{"formula": "CuGaI4", "sg": "I-42m", "xc": "HSE06", "theoretical smallest direct band-gap energy Eg,dir [eV]": 2.67}
{"formula": "monoclinic Li4SbS2Br3", "sg": "P2_1/m, #11", "xc": "HSE06", "theoretical smallest direct band-gap energy Eg,dir [eV]": 2.68}
{"formula": "tetragonal KCaBi", "sg": "P4/nmm, #129", "xc": "HSEsol", "theoretical smallest direct band-gap energy Eg,dir [eV]": 1.61, "theoretical density [g/cc]": 4.00, "ΔE vs. competing phases [meV per atom]": -52}
{"formula": "triclinic In5SnSb3Te", "sg": "P1, #1", "xc": "HSE06", "theoretical smallest direct band-gap energy Eg,dir [eV]": 0.32}
{"formula": "rhombohedral Tl3InCl4", "sg": "R3m, #160", "xc": "HSE06", "theoretical smallest direct band-gap energy Eg,dir [eV]": 1.92}
{"formula": "LiAlO2", "sg": "P63mc", "xc": "HSE06", "theoretical smallest direct band-gap energy Eg,dir [eV]": 8.44, "theoretical density [g/cc]": 3.39, "ΔE vs. competing phases [meV per atom]": 39, "expt.": "LiAlO2 (phase not stated): density = 2.615 g/cm³"}
{"formula": "Na3PaF8", "sg": "I4/mmm", "xc": "HSE06", "theoretical smallest direct band-gap energy Eg,dir [eV]": 6.66}
{"formula": "rock-salt SrO", "sg": "Fm-3m, #225", "xc": "PBE0", "theoretical smallest direct band-gap energy Eg,dir [eV]": 5.63, "theoretical density [g/cc]": 5.03, "expt.": "smallest direct gap = 5.79 eV (at X, at an unstated temperature, by optical measurements, on a single crystal), density = 4.99 g/cm³ (cubic, single crystal, 300 K)"}
{"formula": "InGa3O3N2", "sg": "P63mc", "xc": "r²SCAN", "theoretical smallest direct band-gap energy Eg,dir [eV]": 1.72}
{"formula": "beta-TeI", "sg": "C2/m, #12", "xc": "HSE06", "theoretical smallest direct band-gap energy Eg,dir [eV]": 1.49, "expt.": "TeI (α, P-1): optical gap = 1.32 eV (single crystal, 300 K, allowed transition, optical absorption)"}
{"formula": "Sr3TeO4I2", "sg": "Amm2", "xc": "r²SCANh", "theoretical smallest direct band-gap energy Eg,dir [eV]": 4.63, "theoretical density [g/cc]": 5.08, "ΔE vs. competing phases [meV per atom]": -37}
{"formula": "monoclinic Al3SbSe4", "sg": "P2_1/m, #11", "xc": "r²SCAN+rVV10", "theoretical smallest direct band-gap energy Eg,dir [eV]": 1.69}
{"formula": "tetragonal Na2HgHfF8", "sg": "I-4, #82", "xc": "HSE06", "theoretical smallest direct band-gap energy Eg,dir [eV]": 5.70}
{"formula": "trigonal KCu3S2", "sg": "P-3m1, #164", "xc": "HSE06", "theoretical smallest direct band-gap energy Eg,dir [eV]": 2.63, "expt.": "KCu3S2 (C2/m): band gap = 1.46 eV (powder, UV-vis absorption)"}
{"formula": "orthorhombic K2MgCrF6", "sg": "Pmc2_1, #26", "xc": "r²SCAN+U", "theoretical smallest direct band-gap energy Eg,dir [eV]": 1.97}
{"formula": "Rb2CaOsO6", "sg": "Fm-3m", "xc": "PBE", "theoretical smallest direct band-gap energy Eg,dir [eV]": 1.05}